Computed values

1. ordered NbMoS0.5Se3.5 (P3m1): DFT-LDA enthalpy of formation -0.8 eV per atom
2. Ir6Pt (R-3m), -0.5% [0001] uniaxial strain: PET-OMat-S (machine-learned potential) volume 15 Å^3/atom
3. Ge2SbAsTe5 (P3m1), uniaxial [1-100] strain of -2.4%, laterally clamped: rev-vdW-DF2 strain energy 4.984 meV/atom, stress along the uniaxial loading direction (positive for tension) -2.354 GPa
4. zinc-blende MgTe: PBE0@PBE calculated Eg (direct) 3.782 eV; vs lab value: band gap = 3.5 eV (quoted in the Experimental column of Table 1)
5. Au3SbS3 (R3c): GGA-PBE calculated Eg (direct) 1.329 eV
6. VPtS4 (P2/m), at a pressure of 1 GPa: GGA-PBE density of states within about 0.2 eV of the Fermi energy 0.419 states/eV per atom, electron spin polarization in an energy window around EF 74.66 %, highest spin moment of any atom 1.116 μ_B
7. WReO6 (Pmma): DFT-LDA min. optical phonon freq. at Γ (imag. as negative) 40.36 cm^-1
8. LiAu7O4 (C2/m): r²SCAN hole eff. mass (directional harmonic avg.) 0.324 mₑ
9. CdZn2S3 (P3m1), -1.2% (0001) biaxial strain: PET-MAD-S 1.6 (machine-learned potential) volume 21 Å^3/atom
10. LaNi3 (R-3m), -1% (0001) biaxial strain: CHGNet 0.3.0 (machine-learned potential) strain energy 1.505 meV/atom, average in-plane stress (tensile positive) -1.615 GPa
11. gamma-CuBr (F-43m), -1% biaxial strain in the (111) plane: GGA-PBEsol volume 22 Å^3/atom; vs lab value: unstrained CuBr (F-43m): volume = 23.03 Å³/atom (diffraction)
12. 2H-WSe2, +1.6% [1-100] uniaxial strain: B3PW91 calculated band gap 1.8 eV; vs lab value: unstrained WSe2 (2H, P63/mmc): band gap = 1.2 eV (bulk, indirect)
13. AgCuBr2 (P3m1): GGA-PBEsol calculated band gap 0.3 eV
14. IrO2 (P42/mnm): SCAN density of states within about 0.2 eV of the Fermi energy 0.467 states/eV per atom
15. MoAsI (R3m), uniaxial [1-100] strain of +2%, laterally clamped: r2SCAN+rVV10 density of states within about 0.2 eV of the Fermi energy 0.222 states/eV per atom, mean carrier speed at the Fermi energy 3.363 10⁵ m/s
16. HfZr2GeO8 (R-3m): GGA-PBEsol calculated band gap 2.2 eV
17. CuSbS2 (R-3m): SevenNet-0 (machine-learned potential) volume 19 Å^3/atom; vs lab value: CuSbS2 (Pnma): volume = 20.70 Å³/atom (diffraction)
18. zinc-blende AlP: r²SCAN cell length a 5.472 angstrom, theoretical density 2.349 g/cm^3, mean NN distance 2.370 angstrom, minimum distance from Al to any other atom 2.370 angstrom; vs lab value: a = 5.451 Å (cubic), density = 2.401 g/cm³ (zincblende)
19. AgCuO (Cmme), at 5 GPa: HSE (remark: doubtful: the step to a band edge, which was taken from another method's bands, may not hold here) calculated Eg (direct) 1.147 eV
20. zinc-blende GaN (F-43m), +2% (001) biaxial strain: GFN1-xTB (tight binding) strain energy 4.695 meV/atom, average in-plane stress (tensile positive) 2.861 GPa
21. lacunar spinel Mo4AlS8 (F-43m), +1.5% (001) biaxial strain: GGA-PBE highest spin moment of any atom 0.000 μ_B
22. Re3B (Cmcm), at 20 GPa: LAK calculated band gap 0.0 eV; vs lab value: Re3B (Cmcm) at ambient pressure: band gap = 0 eV (a metal, no gap)
23. Mg2CdZn2O5 (R3m): PW91 volume 13 Å^3/atom
24. ordered SnS0.25Se0.25Te1.5 (P3m1): GGA-PBEsol density of states within about 0.4 eV of the Fermi energy 0.548 states/eV per atom
25. C15 SrPd2: GGA-PBE density of states within about 0.2 eV of the Fermi energy 0.427 states/eV per atom
26. ordered In0.5Al0.5As (Pmn21), using the GaAlAs2 cell parameters: GGA-PBE calculated Eg (direct) 1.104 eV
27. CsCl-type RuAl: GGA-PBE elastic stiffness constant C44 124.3 GPa, ν_VRH 0.277, vL (polycrystal) 6.634 km/s, speed of sound (shear waves, polycrystal) 3.683 km/s, θD from elastic constants 512.1 K; vs lab value: Poisson's ratio = 0.28 (polycrystal, experimental column of Table 8)
28. Ca2P (R-3m): PBE+D3(BJ) theoretical density 1.883 g/cm^3, mean NN distance 2.807 angstrom, cell length a 4.157 angstrom, c-axis lattice parameter 19.64 angstrom, mean distance between the phosphorus site and the 6 closest atoms 2.807 angstrom
29. Fe3Co4Pt (Cmmm), +1.2% [001] uniaxial strain: AM05 density of states within about 0.2 eV of the Fermi energy 0.688 states/eV per atom, electron spin polarization in an energy window around EF -52.05 %, highest spin moment of any atom 2.747 μ_B
30. Li8GeO6 (P63cm): GGA-PBE calculated Eg (direct) 3.712 eV
31. Mn2PAsS6, isolated sheet: DFT-LDA total magnetic moment per atom 0.4 μB per atom
32. Mg3SnO (Pm-3m): MACE-MPA-0 (machine-learned potential) volume 16 Å^3/atom